Pd₂AuCuSn₄ (P3̄m1, trigonal)
functional: hybrid DFT (HSE06)
bulk modulus B: 99 GPa

Zr₂AlO (P6₃/mmc, hexagonal)
functional: hybrid DFT (HSE06)
calculated band gap E_g: 0.00 eV

C₆H₁₄S₅ (C2, monoclinic), under 3 GPa pressure
functional: HSE06+D3
conduction-band effective mass: 1.01 m_e

Nb2CoIrPd8 (P-4m2)
functional: DFT-PBEsol
remark: doubtful
density of states within about 0.4 eV of the Fermi energy: 0.885 states/eV per atom
spin polarization near the Fermi level: -27.25 %

Cu₂ZnGaTe₄ (I4̄, tetragonal), +1% [100] uniaxial strain
functional: DFT-PBEsol
calculated band gap E_g: 0.00 eV

HfSSe (P63mc)
functional: hybrid DFT (HSE06)
remark: doubtful: it includes the strain energy of another functional's geometry
formation energy per atom: -1.64 eV/atom

CrRuCo₄Al₂ (R3̄m, rhombohedral)
functional: r2SCAN+rVV10
remark: doubtful: it includes the strain energy of another functional's geometry
formation energy per atom: -0.24 eV/atom

Ti4CoIr8Al3 (P4/mmm), at 8 GPa
functional: DFT-PBEsol
volume: 13.5 Å3/atom

Sc₂MnCuGa₄ (Amm2, orthorhombic)
functional: DFT-PBEsol
a-axis length: 6.368 Å
b lattice parameter: 4.077 Å
unit-cell parameter c: 9.722 Å
ρ_calc: 6.411 g/cc
avg. NN distance r_NN: 2.549 Å

HfMo2TiO8 (P2/m)
functional: DFT (r2SCAN)
density of states within about 0.4 eV of the Fermi energy: 0.303 states/eV per atom
spin polarization near the Fermi level: 99.40 %
maximum site-projected spin moment: 1.682 μB

CsKSeF₆ (P312, trigonal)
functional: PBEsol+D3(BJ)
remark: doubtful
hole conductivity effective mass (directional harmonic mean): 3.714 m_e

In2PbC (P63/mmc)
functional: DFT (LDA)
volume: 19.9 Å3/atom

In3Se2S (P3m1), at 3 GPa
functional: HSE06+D3
volume: 26.3 Å3/atom

MgLa₂SiO₆ (R3̄, rhombohedral), ε_biax = -2.4% in the (0001) plane
functional: DFT-PBEsol
conduction-band effective mass: 0.69 m_e

MgZnS₂ (Pmc2₁, orthorhombic), ε = -3.6% along [010], all other strain components zero
functional: DFT (r2SCAN)
calculated band gap E_g: 3.32 eV

Pd3Ag6Sn2Bi (P3m1)
functional: DFT-PBEsol
volume: 18.0 Å3/atom

Xe (Im3̄m, cubic)
functional: DFT (LDA)
volume: 51.3 Å3/atom

Mg4Zn3O7 (R-3m), -2% biaxial strain in the (0001) plane
functional: DFT (LDA)
conduction-band effective mass: 0.32 m_e

Na₂BaSrB₂O₆ (Cm, monoclinic), ε_biax = +2% in the (100) plane
functional: hybrid DFT (HSE06)
distance from barium to the furthest atom in its first coordination sphere: 3.480 Å
strain along the (100) plane normal: -1.241 %

Rb₂AgCoCl₆ (P3̄m1, trigonal)
functional: TASK
remark: doubtful
conduction-band effective mass: 2.38 m_e

MgPo (F4̄3m, cubic)
functional: DFT (r2SCAN)
hole conductivity effective mass (directional harmonic mean): 0.299 m_e
Voigt–Reuss–Hill shear modulus: 11.45 GPa
modulus of elasticity (Hill average): 30.72 GPa
stiffness matrix element C11: 41.47 GPa
stiffness matrix element C12: 27.60 GPa

Cu₂CdSnSTe₃ (Cm, monoclinic)
functional: PBEsol+D3(BJ)
density of states within about 0.2 eV of the Fermi energy: 0.068 states/eV per atom

TaMnCu₆ (P4/mmm, tetragonal), keeping the TaMnNi₆ lattice
functional: PBEsol+DMFT
largest long-lived d-shell local moment in the paramagnetic state: 3.338 μB
instantaneous d-shell moment (maximum over sites): 3.494 μB

C₂₆H₁₆ (P1̄, triclinic), under 1 GPa pressure
functional: r2SCAN+D3(BJ)
b lattice parameter: 6.940 Å
unit-cell parameter c: 15.86 Å
ρ_calc: 1.569 g/cc
avg. NN distance r_NN: 1.158 Å
smallest first-neighbour distance of carbon: 1.082 Å
distance from carbon to the furthest atom in its first coordination sphere: 1.454 Å
measured: C26H16 (P-1): a = 6.292, b = 7.673, c = 16.424 Å (single crystal, 123 K, single-crystal X-ray diffraction, on the paper's own axes)